DFT results

Formula, Symmetry, Method, Result, experiment
Si2C3, R3m, r2SCAN+rVV10, density of electronic states g(E) within roughly 0.2 eV on either side of the Fermi level 0.121 states/eV per atom, -
Ca3Cu2Be2P4, P-3m1, PET-OMAD-S (machine-learned potential), heat of formation -0.8 eV per atom, -
MgTa2O6 (magnesium ditantalate), Cmmm, r2SCAN meta-GGA, volume per atom 11 Å^3/atom, MgTa2O6 (P42/mnm): volume = 11.38 Å³/atom (diffraction)
TiNiCu2, P21/m, r2SCAN meta-GGA, S-wave velocity of the polycrystalline material 2.464 km/s; ΘD (elastic) 357.5 K, -